When zinc telluride [No. 194] is calculated with hybrid DFT (HSE06) (remark: doubtful: it relaxed to a cell whose proportions differ from the given one's by over 8%), the volume per atom is 31.1 Å^3/atom. In the lab, ZnTe (F-43m) shows a volume of 28.22 Å³/atom (diffraction). When YLuAu6 [No. 25] is calculated with r2SCAN+SOC, the volume per atom is 19.2 Å^3/atom. When RbLi3S2 [No. 12] (+1.5% biaxial strain in the (100) plane) is calculated with DFT (LDA), the volume per atom is 19.5 Å^3/atom. When Ga5Al3Se5S3 [P3m1] (at 3 GPa) is calculated with rev-vdW-DF2, the volume per atom is 22.0 Å^3/atom. When SnPtSe4 [No. 12] is calculated with r2SCAN+rVV10, the volume per atom is 23.8 Å^3/atom. We ran rev-vdW-DF2 on NiSiS2Se [No. 12] and found that its volume per atom is 20.6 Å^3/atom. We ran DFT (PBEsol) on Cu7Ag [No. 225] and found that its volume per atom is 12.1 Å^3/atom. We ran HSE06+D3 on C6H9BrN2Se2 [C2/c] and found that its volume per atom is 12.3 Å^3/atom. When Pb5Sn2Te7 [No. 71] (Immm order with 29% unlike pairs) is calculated with DFT (PBEsol), the volume per atom is 32.8 Å^3/atom. When MoCo2CuAl4 [No. 166] is calculated with r2SCAN-L, the volume per atom is 12.8 Å^3/atom. We ran PET-MAD-S 1.6 (machine-learned potential) on Lu3Sc3P2As3Sb [No. 8] and found that its volume per atom is 21.8 Å^3/atom. We ran DFT (r2SCAN) on CdSnSTe [P21/m] and found that its volume per atom is 26.5 Å^3/atom.